Calculated properties

Task: estimate the DFT (LDA) result for the (11-20) surface of ScInGaN3 (space group P3m1) (9.5 Å film).
Answer: E_vac − E_CBM 4.68 eV

Task: estimate the DFT-PBE result for V_Cd (q = 0) (3-fold site) in As3 Cd4 Rb1 (space group R-3m, rhombohedral) (32-atom cell, from the pure elements) (remark: doubtful: it includes the strain energy of another functional's geometry).
Answer: E_f 1.58 eV

Task: estimate the LDA (VWN) result for a sheet of SnSTe (space group P3m1) (2 layers).
Answer: density of states within about 0.2 eV of the Fermi energy 0.370 states/eV per atom

Task: estimate the DFT-PBEsol result for Ni1 Pd1 Si4 (11-20) (space group R-3m, rhombohedral) (5.9 Å film).
Answer: density of states within about 0.2 eV of the Fermi energy 0.483 states/eV per atom

Q: What does DFT-PBE give for P substituting for Te (site 1 of 3) in Cd4SeTe3 (space group P3m1) (1 in 12)?
A: The a-axis lattice constant is 4.564 Å, the unit cell dimension c is 15.07 Å, the avg. dopant–NN distance (4 neighbors) is 2.539 Å and the relative change in volume per atom is -2.189 %.

Task: estimate the PBE+U result for chalcopyrite CuBS2 (110) (5.3 Å film) (remark: doubtful: it includes the strain energy of another functional's geometry).
Answer: surface energy 0.26 J m-2

Task: estimate the DFT-PBEsol result for Cd1 N2 Zr1 (space group R-3m, rhombohedral).
Answer: effective mass of electrons 0.86 m_0

Q: What does DFT (LDA) give for rock-salt TiN (space group Fm-3m)?
A: The a-axis lattice constant is 4.172 Å, the D_calc is 5.662 g cm⁻³, the mean nearest-neighbour (NN) spacing is 2.086 Å and the Ti–neighbour distance averaged over the 6 closest atoms is 2.086 Å.
Measurements on it find a = 4.24 Å (rock salt, 300 K) and a density of 5.4 g/cm³ (cubic (fcc)).

Task: estimate the DFT (r2SCAN) result for an atomically thin sheet of Nb2 Pd1 S3 Se3.
Answer: density of states within about 0.4 eV of the Fermi energy 0.157 states/eV per atom

Q: What does DFT (r2SCAN) give for the (10-10) surface of TiReSi (space group P-62m) (13.8 Å film)?
A: The work function φ is 4.56 eV.

Q: What does DFT-PBE give for the (10-10) surface of wurtzite GaAs (space group P63mc) (6.9 Å film) (remark: doubtful: it includes the strain energy of another functional's geometry)?
A: The surface energy is 0.48 J m-2.
When GaAs (zinc-blende, F-43m) is measured, the surface energy is 0.86 J/m² ((110) face).

Task: estimate the PBE+D3(BJ) result for an atomically thin sheet of S1 Se1 W1 (space group Cm, monoclinic) (1 layer).
Answer: cleaving energy 0.55 J m-2

Q: What does DFT (LDA) give for the (010) surface of CdZnSSe (space group Pmc21) (21.1 Å film)?
A: The E_vac − E_CBM is 4.63 eV.

Task: estimate the PET-OMat-S (machine-learned potential) result for V_Ta (q = 0) in N4 Ta1 Ti3 (space group P-3m1, trigonal) (32-atom cell, from the pure elements).
Answer: E_f 2.16 eV

Q: What does PBE+D3(BJ) give for a sheet of TiSnS4 (space group C2/m) (1 layer)?
A: The ΔHf is -0.82 eV/atom.

Q: What does DFT-PBEsol give for Mg3 S4 Zn1 (space group Cmmm, orthorhombic)?
A: The maximum zone-centre phonon frequency ω_max of the modelled cell is 350.4 1/cm.

Task: estimate the rSCAN result for a film, in (11-20) orientation, of C1 Si5 (about 7 Å thick ({110} on the underlying cubic axes), with Sn for the outermost Si).
Answer: work function φ 4.51 eV

Task: estimate the DFT (LDA) result for Si4 Ti1 Zr1 (space group Amm2, orthorhombic).
Answer: density of states within about 0.2 eV of the Fermi energy 0.231 states/eV per atom

Q: What does DFT (r2SCAN) give for the (100) surface of ThRh2Si2 (space group I4/mmm) (8.1 Å film)?
A: The computed band gap Eg is 0.00 eV.

Q: What does DFT (r2SCAN) give for Cd substituting for Al (site 1 of 2) in Al2BP3 (space group P3m1) (1 in 8)?
A: The computed width of the largest electronic gap close to EF is 0.841 eV and the computed HOMO-LUMO energy gap ΔEHL is 0.000 eV.

Task: estimate the DFT-PBE result for alpha-quartz GeO2 (0001) (7.7 Å film).
Answer: computed lowest direct band-gap energy E_dir 2.595 eV
Experiment gives bulk GeO2 (hexagonal, quartz type, P3121) a band gap of 6.6 eV.

Task: estimate the DFT-PBE result for ZrPtSi2 (space group Pmc21).
Answer: density of states within about 0.4 eV of the Fermi energy 0.465 states/eV per atom

Q: What does DFT-PBEsol give for S1 Se2 Te1 Zn4 (space group Pm, monoclinic)?
A: The S–neighbour distance averaged over the 4 closest atoms is 2.373 Å and the Te–neighbour distance averaged over the 4 closest atoms is 2.575 Å.

Task: estimate the DFT (r2SCAN) result for Mg3 S1 Se1 Te1 (space group Imm2, orthorhombic).
Answer: a-axis lattice constant 4.274 Å, b-axis lattice constant 4.277 Å and unit cell dimension c 17.82 Å